Calculated properties

TaAgCu4 (F-43m)
functional: PBEsol
minimum optical phonon frequency ω_min at the Γ point (imaginary modes negative): 103.3 1/cm

CaMgZn2Al (I-4m2), (001)-plane biaxial strain: -0.75%
functional: PBEsol
N(E) within ~0.2 eV of EF: 0.499 states/eV per atom
strain energy per atom: 0.804 meV atom⁻¹
mean in-plane normal stress in the tension-positive convention: -0.629 GPa

TaPd2 (Immm), (100) plane strained biaxially by -2.25%, remaining dimensions unchanged
functional: r2SCAN
⟨dNN⟩: 2.731 Å
smallest first-neighbour distance of tantalum: 2.731 Å
longest center-to-vertex distance in the Ta coordination polyhedron: 2.874 Å

ScO (P63/mmc)
functional: optB86b-vdW
calculated bandgap energy: 0.00 eV

CaGa2As2O7 (R32)
functional: GW (G0W0@r2SCAN)
calculated direct gap Eg,dir: 6.450 eV

GaB3Sb2As2 (Cm), +2% strain along the [010] axis, no transverse cell relaxation
functional: LC-ωPBE
calculated bandgap energy: 5.22 eV

SrScSn (P4/nmm)
functional: PBEsol
remark: without LO-TO splitting
highest phonon wavenumber at q = 0 (without LO–TO splitting): 210 1/cm

Sn3Ge3SiC (Pm)
functional: PET-OMAD-S (machine-learned potential)
bulk elastic modulus: 32 GPa

Y2AgSn (Amm2)
functional: HSE03
remark: without LO-TO splitting
highest phonon wavenumber at q = 0 (without LO–TO splitting): 171 1/cm

Ta2WMo (P4mm)
functional: PBEsol
calculated bandgap energy: 0.00 eV

AlB2-type TiB2
functional: r2SCAN+rVV10
volume: 8.5 Å^3/atom
experimental value: volume 8.59 Å³/atom (diffraction)

Cu2CrS4 (I-42m)
functional: rVV10
volume: 19.9 Å^3/atom